When Ga2VO4 (space group Imma) is calculated with r2SCANh, the volume per atom is 10.3 Å^3/atom.
We ran GGA-PBEsol on cubic ScZr3N4 (space group #221) and found that its volume per atom is 11.6 Å^3/atom.
When monoclinic Sr2B2O5 (space group #14) is calculated with r2SCANh, the volume per atom is 13.6 Å^3/atom. As measured, it has a volume of 13.56 Å³/atom (diffraction).
We ran HSE06+D3 on tetragonal ErOBr (space group #129) and found that its volume per atom is 18.9 Å^3/atom.